Simulation summary

rhombohedral Tl3BiTe3 [R3m, No. 160] was studied in r2SCAN+rVV10, where its net magnetic moment μ equals 0.0 Bohr magnetons per atom.

orthorhombic KVO3 [Pbcm, No. 57] was studied in G0W0@r2SCAN, where its offset of the lowest direct bandgap above the fundamental bandgap in one-shot GW before excitonic corrections equals 0.00 eV.

Within r²SCAN, YbHgPb [P63/mmc] is found to have a heat of formation of -0.4 eV/atom.

ε-TaN [P-62m, No. 189] was studied in r²SCAN, where its heat of formation equals -1.4 eV/atom. As measured, TaN (phase not stated) has a formation enthalpy of -243.3 kJ/mol (298 K).

HfIr3B2 [P6/mmm] was studied in r²SCAN, where its atomic volume equals 13 Å^3/atom.

rhombohedral Pb2LuNbO6 [R3, No. 146] was studied in HSE, where its theoretical band-gap energy equals 4.1 eV.

Within r²SCAN, tetragonal ordered Mg0.5Zn0.5Pt [P4/mmm, No. 123] is found to have an incompressibility of 163 GPa.

trigonal Ta2Ni7Ga3 [P-3m1, No. 164] was studied in r²SCAN, where its atomic volume equals 12 Å^3/atom.

triclinic SrPtSc2S6 [P-1, No. 2] was studied in r2SCAN+rVV10, where its net magnetic moment μ equals 0.0 Bohr magnetons per atom.

Within r2SCAN+U, EuPtAs [I41md] is found to have an E(trivalent) − E(divalent) of 0.48 eV per ion and a volume reduction of the trivalent state relative to the divalent state of 6.1 %.

tetragonal Sr2SiO4 [I4/mmm, No. 139] was studied in r²SCAN, where its atomic volume equals 12 Å^3/atom.

Within r²SCAN, Ni4Hf4S11 [P-3m1] is found to have a D_calc of 5.59 g cm⁻³, an energy above the lowest-energy combination of other phases of 47 meV atom⁻¹, an energy of cohesion of 5.28 eV/atom and a density of states at the Fermi level of 0.28 per eV per atom.

Within r²SCAN, tetragonal CsTl2F7 [I4/mmm, No. 139] is found to have a net magnetic moment μ of 0.0 Bohr magnetons per atom.

monoclinic MgBrCl [P2/m, No. 10] was studied in HSE06+D3, where its theoretical minimum direct band gap equals 6.27 eV, its D_calc equals 3.27 g cm⁻³ and its energy above the lowest-energy combination of other phases equals 6 meV atom⁻¹.

Within r2SCAN+U, orthorhombic SrMnHf2O6 [Pmc21, No. 26] is found to have a heat of formation of -3.4 eV/atom.

Within an independent-particle absorption spectrum (r2SCAN+rVV10, shifted to HSE06's gap), rhombohedral Sr2Cd2P2Te [R-3m, No. 166] (gap: HSE06, wavelength: 589, thickness: 500) is found to have a theoretical optical absorption edge minus bandgap of 0.27 eV, a spread in the absorption edge across light polarizations of 0.15 eV, an α(589 nm) of 3.77 per μm, a theoretical maximum solar cell efficiency for a film 500 nm thick of 23.0 %, a n at 589 nm of 3.26 and a birefringence at 589 nm of 0.174.

Within r²SCAN, monoclinic Fe2Ge3As3 [C2, No. 5] is found to have a net magnetic moment μ of 0.0 Bohr magnetons per atom.

monoclinic LiNiO2 [P21/c, No. 14] was studied in r²SCAN, where its O2 release energy equals 3.26 eV per molecule and its first-step weight loss due to O2 release equals 4.1 %.

Au4SeS [P-43m] was studied in r²SCAN, where its ion-clamped dielectric constant (r²SCAN) equals 6.68.

NaRh6SiP3 [P-6m2] was studied in r²SCAN, where its elastic shear modulus equals 72 GPa and its tensile modulus equals 194 GPa.

Within r²SCAN, tetragonal VMnSb [P4/nmm, No. 129] (remark: the magnetic order is undecided) is found to have a net magnetic moment μ of 0.3 Bohr magnetons per atom.

Within r2SCAN+U, rhombohedral Li2Ni3F12 [R-3, No. 148] (remark: the magnetic order is undecided) is found to have a maximum magnetic moment on an individual atom of 1.71 μ_B, a saturation magnetization of 0.14 T and an energy by which FM order is favored over the best competing order of 0.0 meV per magnetic atom.

tetragonal KLiTe [P4/nmm, No. 129] was studied in GGA-PBE, where its atomic volume equals 30 Å^3/atom. When it is measured, the volume is 30.12 Å³/atom (diffraction).

KMgH3 [Pm-3m] was studied in r²SCAN, where its D_calc equals 1.73 g cm⁻³, its energy above the lowest-energy combination of other phases equals -17 meV atom⁻¹ and its energy of cohesion equals 2.27 eV/atom.

monoclinic LiSrGaN2 [P2/m, No. 10] was studied in r²SCAN, where its net magnetic moment μ equals 0.0 Bohr magnetons per atom.

anti-K2NiF4-type Ca4P2O was studied in GGA-PBE, where its heat of formation equals -1.7 eV/atom.

tetragonal Na3LaBi2 [I-42d, No. 122] was studied in r2SCAN+rVV10, where its D_calc equals 4.85 g cm⁻³, its energy above the lowest-energy combination of other phases equals 97 meV atom⁻¹ and its energy of cohesion equals 2.79 eV/atom.

cubic LiAl3P2S2 [F-43m, No. 216] was studied in HSE, where its theoretical minimum direct band gap equals 2.39 eV.

cubic CeCu3Ir4O12 [Im-3, No. 204] was studied in r2SCAN+U, where its elastic shear modulus equals 67 GPa and its tensile modulus equals 184 GPa.

tetragonal RbAg2PO4 [I-42m, No. 121] was studied in HSE, where its heat of formation equals -1.5 eV/atom.

HgSe2 [C2/m] was studied in HSE, where its theoretical band-gap energy equals 0.8 eV.

tetragonal K2B11C [I4mm, No. 107] was studied in r²SCAN, where its net magnetic moment μ equals 0.0 Bohr magnetons per atom.